Volume: calculated and measured

C7H5F2NO (P21): experiment: 10.34 Å³/atom (123 K, diffraction) | calculated: LDA 9.068 Å³/atom; rVV10 9.822 Å³/atom; r2SCAN+D3(BJ) 9.771 Å³/atom; r2SCAN+rVV10 9.6 Å³/atom; r2SCAN+D3(BJ)-ATM 9.876 Å³/atom
Ca7Ni4Sn13 (P4/m): experiment: 24.01 Å³/atom (diffraction) | calculated: PBE 24.5 Å³/atom; r2SCAN 24.01 Å³/atom
C7H6N4S3 (P-1): experiment: 12.04 Å³/atom (100 K, diffraction) | calculated: PET-MAD-S 1.6+D3(BJ) (machine-learned potential) 12.1 Å³/atom; HSE06+D3 12.46 Å³/atom
Ruddlesden-Popper Ba2PbO4 (I4/mmm): experiment: 17.44 Å³/atom (diffraction); 17.53 Å³/atom (diffraction) | calculated: SevenNet-l3i5+D3(BJ) (machine-learned potential) 18.09 Å³/atom; rev-vdW-DF2 18.23 Å³/atom; HSE06 17.57 Å³/atom; PBE 18.5 Å³/atom; LDA 17.31 Å³/atom; PBEsol 17.62 Å³/atom; vdW-DF 19.45 Å³/atom; r2SCANh 17.57 Å³/atom